Computed values

As3BiGa4 (space group No. 25) (under biaxial strain of -1.5% in the (001) plane) was studied in RPBE, where its electronic DOS in a window of about ±0.2 eV centered on the Fermi energy equals 0.014 states/eV per atom.
Ag3Cu3Al2 (space group R-3m) was studied in r²SCAN, where its electronic DOS in a window of about ±0.2 eV centered on the Fermi energy equals 0.261 states/eV per atom.
In the lab, ZrN (Fm-3m) shows a shear modulus of 160 GPa, a Young's modulus of 500 GPa (cubic), a C11 of 471 GPa (295 K, neutron scattering) and a C12 of 88 GPa (295 K, neutron scattering). Within LDA, cubic zirconium(III) nitride is found to have an electronic DOS in a window of about ±0.2 eV centered on the Fermi energy of 0.318 states/eV per atom, a mean magnitude of the group velocity on the Fermi surface of 10.56 10⁵ m/s, a Voigt–Reuss–Hill shear modulus of 163.5 GPa, a Young's modulus E in the Hill approximation of 411.6 GPa, a single-crystal elastic constant C11 of 616.1 GPa and a single-crystal elastic constant C12 of 117.9 GPa.
Within PBEsol, MoReS4 (space group No. 187) (at the lattice parameters of MoReSe4) is found to have an electronic DOS in a window of about ±0.2 eV centered on the Fermi energy of 0.492 states/eV per atom.